DFT results

[r²SCAN] Sn7Ge (Cm), at 2 GPa: unit cell dimension a = 16.72 angstrom, unit-cell edge length b = 4.490 angstrom, length of lattice vector c = 7.779 angstrom, crystal density = 5.799 g/cm^3, nearest-neighbor distance averaged over all atoms = 2.718 angstrom, min. Ge–1NN distance = 2.657 angstrom
[r²SCAN] ordered KNa0.5Li0.5Se (P-4m2, No. 115): unit cell dimension a = 4.640 angstrom, length of lattice vector c = 7.474 angstrom, crystal density = 2.746 g/cm^3, nearest-neighbor distance averaged over all atoms = 2.975 angstrom, avg. distance from Se to its 4 NNs = 2.795 angstrom
[r²SCAN] wurtzite BP: unit cell dimension a = 3.191 angstrom, length of lattice vector c = 5.296 angstrom, crystal density = 2.972 g/cm^3, nearest-neighbor distance averaged over all atoms = 1.959 angstrom, avg. distance from P to its 4 NNs = 1.965 angstrom; vs lab value: BP (sphalerite, F-43m): density 2.97 g/cm³ (theoretical (X-ray) density)
[HSE] BaCaAs2 (P-6m2), -1% uniaxial strain along [1-100]: unit cell dimension a = 4.748 angstrom, length of lattice vector c = 6.380 angstrom, crystal density = 4.332 g/cm^3, nearest-neighbor distance averaged over all atoms = 2.855 angstrom, min. As–1NN distance = 2.526 angstrom, longest center-to-vertex distance in the As coordination polyhedron = 2.526 angstrom
[r²SCAN] ordered Sc0.75Al0.25N (C2/m, No. 12), +1.5% equibiaxial strain in (001): unit cell dimension a = 10.47 angstrom, unit-cell edge length b = 3.160 angstrom, length of lattice vector c = 5.376 angstrom, crystal density = 4.136 g/cm^3, nearest-neighbor distance averaged over all atoms = 2.168 angstrom, min. N–1NN distance = 2.143 angstrom
[r²SCAN] BaMn2Bi2 (I4/mmm, No. 139), P = 0.5 GPa: unit cell dimension a = 4.492 angstrom, length of lattice vector c = 14.68 angstrom, crystal density = 7.461 g/cm^3, nearest-neighbor distance averaged over all atoms = 3.010 angstrom, min. Mn–1NN distance = 2.831 angstrom, longest center-to-vertex distance in the Mn coordination polyhedron = 3.176 angstrom; vs lab value: BaMn2Bi2 (ThCr2Si2-type tetragonal, I4/mmm) at ambient pressure: a = 4.49, c = 14.687 Å (300 K, powder XRD)
[r²SCAN] Mg3Te2S (Cc), at 0.5 GPa: unit cell dimension a = 7.547 angstrom, unit-cell edge length b = 13.11 angstrom, length of lattice vector c = 7.513 angstrom, crystal density = 3.407 g/cm^3, nearest-neighbor distance averaged over all atoms = 2.568 angstrom, min. Te–1NN distance = 2.767 angstrom
[r²SCAN] Sn2CN4 (Aea2): unit cell dimension a = 6.243 angstrom, unit-cell edge length b = 15.13 angstrom, length of lattice vector c = 5.640 angstrom, crystal density = 3.810 g/cm^3, nearest-neighbor distance averaged over all atoms = 1.673 angstrom, min. N–1NN distance = 1.215 angstrom